Computed values

Compound & Space group & System & Method & Remark & Result & measured \\
\hline
Ta₃WMo₂ & Amm2 & - & EAM (force field) & - & V/N 16.7 Å³/atom & - \\
lithium orthotantalate & Pmn2₁ & neutral Ta interstitial, 32-atom simulation cell, with respect to the elemental phases & RPBE & doubtful: it includes the strain energy of another functional's geometry & energy of formation 6.70 eV & - \\
TiVSi₄(010) surface & Amm2 & 5.2 Å thick film & BLYP & - & average DOS within approximately ±0.2 eV of the Fermi level 0.751 states/eV per atom & - \\
bcc indium(110) surface & - & 13.5 Å thick film & RPBE & - & electron work function 3.68 eV & In (I4/mmm): work function = 4.1 eV \\
IrAl2 & P4/mmm & - & vdW-DF-cx & - & average DOS within approximately ±0.4 eV of the Fermi level 0.328 states/eV per atom & - \\
ordered GeS₀.₅Se₀.₅ & P2₁/m & two-dimensional crystal, layer count 3 & optB88-vdW & - & conduction band minimum below the vacuum level 3.71 eV & - \\
ordered In₀.₅Ga₀.₅Sb & Cm & Zn substitutional on Ga (6-fold site), 1 out of 8 & r2SCAN+rVV10 & - & average DOS within approximately ±0.4 eV of the Fermi level 0.360 states/eV per atom & - \\
Pt8Ge3Si5 & Pm & Bi substituting for Ge (next to 2 Ge and 6 Pt), 1 in 6 & PBE & - & average DOS within approximately ±0.4 eV of the Fermi level 0.312 states/eV per atom & - \\
ordered Na₀.₇₅Li₀.₂₅S(11-20) surface & P-6m2 & 4.3 Å thick film & LDA & - & conduction band minimum below the vacuum level 2.34 eV & - \\
zinc-blende GaSb & F-43m & (110) surface, 8.8 Å film & HSE06 & - & IP 4.93 eV & ionisation energy = 4.91 eV ((110) face) \\
RuNiAgAl₂ & I4mm & neutral Ni-on-Ru antisite defect, 25-atom supercell & PBE & - & mean radial displacement of the defect's first coordination shell (positive outward) -0.017 Å; maximum displacement of a host atom from its unrelaxed position 0.090 Å & - \\
ordered Ga₀.₄Al₀.₆P₀.₂As₀.₈(100) surface & I-4m2 & 6.0 Å thick film & PBEsol & - & conduction band minimum below the vacuum level 5.08 eV & - \\
W₂TiMoSi₈ & P-1 & - & SCAN & doubtful: it includes the strain energy of another functional's geometry & enthalpy of formation -0.33 eV/atom & - \\
MnP-type PdSi & Pnma & (001) surface, 12.3 Å film & PBE & - & average DOS within approximately ±0.2 eV of the Fermi level 0.426 states/eV per atom & - \\
fct PtFe & - & - & AM05 & - & average DOS within approximately ±0.2 eV of the Fermi level 0.653 states/eV per atom; average Fermi velocity 5.121 10⁵ m/s; spin polarisation near the Fermi level -38.88 %; max. atomic spin moment m_s 2.907 Bohr magnetons & ordered moment = 2.8 μB (for Fe, by neutron diffraction, on a bulk sample) \\
MnCoB₂ & Pmc2₁ & - & r²SCAN & - & average DOS within approximately ±0.4 eV of the Fermi level 0.446 states/eV per atom; spin polarisation near the Fermi level -45.12 %; max. atomic spin moment m_s 2.026 Bohr magnetons & - \\
Pb₃Se₂Te & C2/m & - & PBE & - & computed widest gap in the density of states around E_F 0.426 eV; computed energy gap between occupied and unoccupied states 0.426 eV & - \\
Ga3PSb2 & P3m1 & neutral P-on-Ga antisite (site 1 of 6), 36-atom cell & PBE & - & mean radial displacement of the defect's first coordination shell (positive outward) 0.043 Å; maximum displacement of a host atom from its unrelaxed position 0.114 Å & - \\
zinc oxide & - & thin (110)-oriented layer, with a thickness of about 10 Å & revPBE & - & IP 5.85 eV & - \\
MgIn & - & thin (110)-oriented layer, thickness ≈ 9 Å, indexed as {100} in the underlying cubic cell, Cd substituted for the outermost In & PBEsol & - & average DOS within approximately ±0.2 eV of the Fermi level 0.496 states/eV per atom & - \\
Ge₃C & P6₃mc & - & PBE & - & length of lattice vector a 3.657 Å; lattice parameter c 12.32 Å; density 5.353 g/cc; nearest-neighbor distance averaged over all atoms 2.145 Å; minimum nearest-neighbour distance 2.012 Å & - \\
MnFeB₂ & - & thin (100)-oriented layer, film thickness ~7 Å, plane indexed on the ordered lattice, Os replacing the outermost Fe atoms & PBEsol & - & electron work function 5.08 eV & - \\
ordered Sc₂Se₀.₅S₂.₅ & - & neutral vacancy on the S sublattice (site 1 of 5) in a sheet, 30-atom simulation cell, with respect to the elemental phases & r2SCAN+D3(BJ)-ATM & - & energy of formation 3.72 eV & - \\
ordered In₀.₂Ga₀.₄Al₀.₄As & Cm & - & PBEsol & - & length of lattice vector a 7.045 Å; unit cell dimension b 4.067 Å; lattice parameter c 16.81 Å & - \\
Nb2Se3S & - & sheet & PBE & doubtful: it includes the strain energy of another functional's geometry & ΔE_mix vs. isostructural 2D NbS₂ and 2D NbSe₂ -4.904 meV per atom & - \\
SrPbHfTiO6 & I-4 & - & LDA & - & enthalpy of formation -3.25 eV/atom & - \\
Hg2ZnTe3 & Imm2 & (010) surface, 13.7 Å film & Stillinger-Weber (force field) & - & surface formation energy 0.44 J m-2 & - \\
sodium trivanadate & P2₁/m & neutral O interstitial, 48-atom simulation cell, with respect to the elemental phases & r²SCAN & doubtful: it includes the strain energy of another functional's geometry & energy of formation 1.00 eV & - \\
LaTiNO₂ & I2₁2₁2₁ & Zr substitutional on La, 1 out of 6 & PBEsol & - & ΔE_sub 1.58 eV & - \\
Sc₂GaN₃(001) surface & I4/mmm & 6.6 Å thick film & LDA & doubtful: it includes the strain energy of another functional's geometry & surface formation energy 1.27 J m-2 & - \\
Na3As-type sodium antimonide(0001) surface & - & 9.5 Å thick film & HSE06@PBE & - & IP 3.15 eV & Na3Sb (P63/mmc): ionisation energy = 3.1 eV (film, effective photoemission threshold of photocathode) \\
cadmium antimonide(010) surface & Pbca & 4.1 Å thick film & HSE06 & - & conduction band minimum below the vacuum level 3.36 eV & - \\